First-principles data

- cubic CuCr4VS8 (F-43m, cubic), (001)-plane biaxial strain: +1.5%: DFT (PBE) (remark: not the ground state) density 3.834 g/cm³, mean distance to the nearest neighbour 2.336 Å, shortest distance from Cr to its first shell of neighbours 2.370 Å, longest distance from Cr to its first shell of neighbours 2.463 Å, strain normal to the (001) plane -1.536 %
- tetragonal ordered CdSe0.25Te0.75 (P4/mmm, tetragonal): DFT (PBEsol) density 7.286 g/cm³, mean distance to the nearest neighbour 2.891 Å, lattice constant a 4.183 Å, lattice constant c 11.87 Å, mean distance from the Cd site to its 6 nearest neighbours 2.962 Å
- tetragonal Ca2ZrPbO6 (P4/mmm, tetragonal): DFT (PBE) density 5.417 g/cm³, mean distance to the nearest neighbour 2.242 Å, lattice constant a 5.892 Å, lattice constant c 4.191 Å, mean distance from the Ca site to its 12 nearest neighbours 2.952 Å
- hexagonal Ga2InBN4 (P-6m2, hexagonal): rev-vdW-DF2 density 4.303 g/cm³, mean distance to the nearest neighbour 1.861 Å, lattice constant a 3.222 Å, lattice constant c 13.78 Å, mean distance from the In site to its 3 nearest neighbours 1.860 Å
- trigonal ordered ScIn0.5Ga0.5S3 (P-3m1, trigonal): DFT (PBE) density 3.389 g/cm³, mean distance to the nearest neighbour 2.541 Å, lattice constant a 4.121 Å, lattice constant c 15.55 Å, mean distance from the S site to its first shell of neighbours 2.596 Å
- cubic Sr2SnTiO6 (Fm-3m, cubic), uniaxial [110] strain of +1.2%: DFT (PBEsol) density 5.743 g/cm³, mean distance to the nearest neighbour 2.126 Å, shortest distance from Ti to its first shell of neighbours 1.939 Å, longest distance from Ti to its first shell of neighbours 1.953 Å, mean transverse strain -0.305 %
- ScCu2GaO4 (P-3m1): DFT (PBE) density 5.192 g/cm³, mean distance to the nearest neighbour 1.906 Å, lattice constant a 3.134 Å, lattice constant c 11.50 Å, mean distance from the Ga site to its 6 nearest neighbours 2.057 Å
- K4P3I3 (Cm): DFT (PBE) density 2.159 g/cm³, mean distance to the nearest neighbour 2.964 Å, lattice constant a 11.94 Å, lattice constant b 8.579 Å, lattice constant c 9.931 Å, β of the conventional cell 107.7 °
- orthorhombic ordered PbHf0.5Ti0.5O3 (Pmm2, orthorhombic): DFT (PBE) density 8.785 g/cm³, mean distance to the nearest neighbour 2.054 Å, lattice constant a 4.054 Å, lattice constant b 8.012 Å, lattice constant c 4.288 Å, mean distance from the Hf site to its 5 nearest neighbours 2.058 Å
- trigonal In2AlP2Sb (P3m1, trigonal): DFT (PBEsol) density 4.629 g/cm³, mean distance to the nearest neighbour 2.506 Å, lattice constant a 4.195 Å, lattice constant c 10.36 Å, mean distance from the P site to its 4 nearest neighbours 2.512 Å
- rhombohedral ordered Si0.5Ge0.5 (R-3m, rhombohedral): DFT-LDA density 4.004 g/cm³, mean distance to the nearest neighbour 2.360 Å, lattice constant a 3.897 Å, lattice constant c 19.06 Å, mean distance from the Ge site to its 4 nearest neighbours 2.398 Å
- monoclinic MoVW2Se8 (P2/m, monoclinic): rev-vdW-DF2 density 7.804 g/cm³, mean distance to the nearest neighbour 2.530 Å, lattice constant a 5.736 Å, lattice constant b 3.310 Å, lattice constant c 12.85 Å, β of the conventional cell 90.06 °
- orthorhombic Pt10In2CTe (Pmmm, orthorhombic): DFT (PBE) density 16.49 g/cm³, mean distance to the nearest neighbour 2.527 Å, lattice constant a 4.183 Å, lattice constant b 7.138 Å, lattice constant c 7.822 Å, mean distance from the Te site to its 8 nearest neighbours 2.637 Å
- fcc iron (Fm-3m, cubic): DFT (PBE) (remark: not the ground state; doubtful) density 8.812 g/cm³; vs observed: density = 7.65 g/cm³ (γ, fcc, high-temperature phase)
- HfZrO4 (I41md): DFT (PBE) density 7.126 g/cm³, mean distance to the nearest neighbour 2.105 Å, lattice constant a 6.916 Å, lattice constant c 6.502 Å, mean distance from the Zr site to its 6 nearest neighbours 2.117 Å
- orthorhombic Mg3PAs (Cmme, orthorhombic): r2SCAN meta-GGA density 2.659 g/cm³, mean distance to the nearest neighbour 2.606 Å, lattice constant a 8.476 Å, lattice constant b 8.685 Å, lattice constant c 6.066 Å, mean distance from the Mg site to its first shell of neighbours 2.730 Å
- NbPBr (P-6m2): PBE+D3(BJ) density 5.835 g/cm³, mean distance to the nearest neighbour 2.582 Å, lattice constant a 3.263 Å, lattice constant c 12.58 Å, mean distance from the Nb site to its 6 nearest neighbours 2.582 Å
- orthorhombic HfTaTi6Si8 (Pmm2, orthorhombic): r2SCAN meta-GGA density 6.043 g/cm³, mean distance to the nearest neighbour 2.622 Å, lattice constant a 3.633 Å, lattice constant b 7.610 Å, lattice constant c 8.661 Å, mean distance from the Hf site to its 12 nearest neighbours 2.825 Å
- In5ScN6 (P31m): DFT-LDA density 6.585 g/cm³, mean distance to the nearest neighbour 2.107 Å, lattice constant a 6.046 Å, lattice constant c 5.600 Å, mean distance from the Sc site to its 4 nearest neighbours 2.075 Å
- trigonal VSeTe (P-3m1, trigonal), P-3m1 chemical order, 10% hetero-pairs: PBE+D3(BJ) density 6.557 g/cm³, mean distance to the nearest neighbour 2.548 Å
- orthorhombic ordered Ba0.5Sr0.5Zr0.5Ti0.5O3 (Pmmm, orthorhombic): r2SCAN meta-GGA density 5.672 g/cm³, mean distance to the nearest neighbour 2.169 Å, lattice constant a 4.090 Å, lattice constant b 5.735 Å, lattice constant c 5.741 Å, mean distance from the Zr site to its 6 nearest neighbours 2.077 Å
- Sr2ScSbO6 (I4/m): DFT (PBE) density 5.412 g/cm³, mean distance to the nearest neighbour 2.141 Å, lattice constant a 5.720 Å, lattice constant c 8.212 Å, mean distance from the Sc site to its 6 nearest neighbours 2.104 Å; vs observed: Sr2ScSbO6 (tetragonal): density = 5.49 g/cm³
- tetragonal CeNi2Si2 (I4/mmm, tetragonal): DFT (PBEsol) density 6.940 g/cm³, mean distance to the nearest neighbour 2.456 Å, lattice constant a 3.991 Å, lattice constant c 9.422 Å, mean distance from the Si site to its 5 nearest neighbours 2.325 Å; vs observed: a = 4.036, c = 9.576 Å (polycrystal, Guinier powder X-ray diffraction)
- trigonal ordered Mg0.5Zn0.5O (P3m1, trigonal): r2SCAN meta-GGA density 5.314 g/cm³, mean distance to the nearest neighbour 2.110 Å, lattice constant a 2.998 Å, lattice constant c 14.65 Å
- rhombohedral ordered Al0.5Ga1.5O3 (R3, rhombohedral): DFT (PBE) density 5.674 g/cm³, mean distance to the nearest neighbour 1.925 Å, lattice constant a 4.996 Å, lattice constant c 13.49 Å, mean distance from the Al site to its 6 nearest neighbours 1.942 Å
- rhombohedral Mg5Cd2O7 (R-3m, rhombohedral): DFT (PBEsol) density 5.231 g/cm³, mean distance to the nearest neighbour 2.150 Å, lattice constant a 3.067 Å, lattice constant c 53.58 Å, mean distance from the Cd site to its 6 nearest neighbours 2.328 Å
- orthorhombic Ba2CaSn3O9 (Amm2, orthorhombic): DFT (PBE) density 6.373 g/cm³, mean distance to the nearest neighbour 2.207 Å, lattice constant a 4.132 Å, lattice constant b 5.855 Å, lattice constant c 17.55 Å, mean distance from the Sn site to its first shell of neighbours 2.065 Å
- cubic antimony tetroxide (Fm-3m, cubic): r2SCAN meta-GGA density 7.125 g/cm³, mean distance to the nearest neighbour 2.266 Å, lattice constant a 5.234 Å, shortest distance from Sb to another atom 2.266 Å; vs observed: SbO2 (orthorhombic, Pna21): density = 6.64 g/cm³ (298 K)
- trigonal SbBP2 (P3m1, trigonal): DFT (PBE) density 4.001 g/cm³, mean distance to the nearest neighbour 2.168 Å, lattice constant a 3.437 Å, lattice constant c 7.891 Å, mean distance from the Sb site to its 4 nearest neighbours 2.761 Å
- tetragonal HfGeN2 (P4/mmm, tetragonal): r2SCAN meta-GGA density 9.867 g/cm³, mean distance to the nearest neighbour 2.266 Å, lattice constant a 3.205 Å, lattice constant c 4.574 Å, mean distance from the Ge site to its 6 nearest neighbours 2.273 Å
- monoclinic Hf4Ir7Co (C2/m, monoclinic): DFT (PBEsol) density 18.38 g/cm³, mean distance to the nearest neighbour 2.653 Å, lattice constant a 8.773 Å, lattice constant b 5.185 Å, lattice constant c 8.968 Å, β of the conventional cell 110.2 °
- trigonal Zn2PbTe3 (P3m1, trigonal): rev-vdW-DF2 density 5.878 g/cm³, mean distance to the nearest neighbour 2.737 Å, lattice constant a 4.388 Å, lattice constant c 12.21 Å, mean distance from the Pb site to its 4 nearest neighbours 3.147 Å